DFT results

Measurements on AgGaS2 (chalcopyrite, I-42d) find a band gap of 2.6 eV (direct, approximate). Within HISS, AgGaS2 in P3m1 is found to have a computed band gap of 2.21 eV.

Within DFT-LDA, RuNiAu5Al in Pmm2 is found to have a DOS near E_F (about ±0.2 eV) of 0.878 states/eV per atom.

CaSnBi2O8 in Immm was studied in MACE-MPA-0+D3(BJ) (machine-learned potential), where its Hill-averaged shear modulus G_H equals 43.76 GPa, its aggregate Young's modulus Y (VRH) equals 116.1 GPa, its highest zone-center phonon frequency of the computed cell equals 646.7 cm-1, its energy relative to the Cmmm ordering equals 32.53 meV/atom, its polycrystalline Poisson's ratio ν (Hill average) equals 0.327 and its speed of sound (longitudinal, polycrystalline) equals 4.989 km s⁻¹.

CoNiAg in P3m1 (with the lattice vectors of CoNiCu) was studied in PBEsol+DMFT, where its maximum dynamically screened moment of a d shell in the paramagnetic state equals 0.813 μ_B, its max. instantaneous d moment equals 1.582 μ_B and its mass enhancement factor equals 2.165.

Within DFT (PBEsol), CaBF5 in Pmn21 is found to have a conduction-band effective mass of 0.71 m_e.

Within r2SCAN-L, Ti2Cu2GeSiSb2 in P-4m2 is found to have a DOS near E_F (about ±0.2 eV) of 0.300 states/eV per atom.

C22H24S2 in P-1 (P = 1 GPa) was studied in DFT-LDA (remark: doubtful), where its conduction-band effective mass equals 5.13 m_e.

Within sX-LDA, TlNiF3 in Pm-3m (with the lattice vectors of TlPdF3) is found to have a computed band gap of 4.74 eV.

Within r2SCAN+D3(BJ), C18H16S2 in P21/c (P = 1.5 GPa) is found to have a computed min. direct gap of 2.774 eV.

TiPt2Al5 in I4/mmm was studied in vdW-DF-cx, where its ΔH_f equals -0.69 eV atom⁻¹.

Within revTPSS, an atomically thin sheet of ordered W0.5Mo0.5S1.5Se0.5 (remark: doubtful) is found to have an orientationally averaged effective hole mass (harmonic average) of 0.493 m_e.

Within DFT (PBEsol), Cu4Pd3Sn3 in P3m1 is found to have a mean atomic volume of 17.2 Å³ per atom.

K4BeAsP in R3m was studied in r2SCAN meta-GGA, where its mean atomic volume equals 33.3 Å³ per atom.

La2Ru2CPb2 in C2/m was studied in AM05, where its DOS near E_F (about ±0.2 eV) equals 0.589 states/eV per atom.

Within r2SCAN meta-GGA, CuAl2O4 in Fd-3m (uniaxially strained by +1% along [001], zero transverse strain) is found to have a total magnetic moment per atom of 0.14 μB/atom.

Experiment gives unstrained FeBO3 (R-3c) a volume of 8.95 Å³/atom (diffraction). Within SevenNet-0 (machine-learned potential), calcite-type FeBO3 in R-3c (uniaxial strain ε = +2% along [0001]) is found to have a mean atomic volume of 9.4 Å³ per atom.

Within BEEF-vdW, FePtNi4 in C2/m (under +1.8% shear between [001] and [010]) is found to have a computed band gap of 0.00 eV.

Within rev-vdW-DF2, TiPt2Al in P4/mmm (-1% biaxial strain in the (001) plane) is found to have a mean atomic volume of 14.7 Å³ per atom.

Sr4Ag3Ga in Pmm2 was studied in r2SCAN+SOC, where its mean atomic volume equals 31.5 Å³ per atom.

Within rMS-RPBEl, YWO4 in I41/a (P = 6 GPa) is found to have a DOS near E_F (about ±0.4 eV) of 0.574 states/eV per atom.

Within revTPSS, Pt7Pd in Fm-3m (P = 3 GPa) is found to have a DOS near E_F (about ±0.2 eV) of 1.846 states/eV per atom.

Within PET-OMAD-S (machine-learned potential), ordered Sc0.375Ga0.25Al0.375N in Cmm2 is found to have a lowest optical phonon frequency at Γ (imaginary shown as negative) of 135.1 cm-1.

Within LAK, Fe5CoGa2 in Pbam is found to have a DOS near E_F (about ±0.4 eV) of 0.403 states/eV per atom, a spin polarization near E_F of -24.92 % and a maximum local spin moment of 2.823 μ_B.

Within DFT (PBEsol), TiRuCN in R3m is found to have a mean atomic volume of 9.9 Å³ per atom.